First-principles data

Formula & Space group & System & Functional & Remark & Volume per atom [Å^3/atom] & experiment \\
\hline
In8As5Sb3 & Cm, #8 & - & DFT (PBE) & - & 31.8 & - \\
rock-salt HgTe & Fm-3m & - & PET-OMAD-S (machine-learned potential) & - & 27.0 & HgTe (F-43m): volume = 34.01 Å³/atom (diffraction) \\
YGaSc2In2N6 & C2, #5 & at 2 gigapascals & PET-MAD-S 1.6 (machine-learned potential) & - & 11.9 & - \\
InGaPSb & Pmm2, #25 & +1% equibiaxial strain in (001) & DFT (PBEsol) & - & 27.1 & - \\
Hg2ZnS2Se & P3m1, #156 & - & DFT (PBE) & doubtful & 25.8 & - \\
TaWMo2 & P2/m, #10 & - & PET-MAD-S 1.6 (machine-learned potential) & - & 16.3 & - \\
Li4MoCrO8 & Amm2, #38 & -1.6% uniaxial deformation along [010] & MACE-MPA-0 (machine-learned potential) & - & 11.8 & - \\
YSc2In3N6 & I4mm & - & DFT (PBEsol) & - & 12.4 & - \\
MgZnO2 & P3m1, #156 & -2% uniaxial deformation along [0001] & PBE+D3(BJ) & - & 11.9 & - \\
ScTaO4 & I41md & - & PET-OMat-S (machine-learned potential) & - & 12.2 & - \\
MgSnN2 & R3m & - & r2SCAN meta-GGA & - & 14.1 & - \\
LaCuOSe & P4/nmm, #129 & - & DFT (PBEsol) & - & 17.4 & volume = 18.19 Å³/atom (diffraction) \\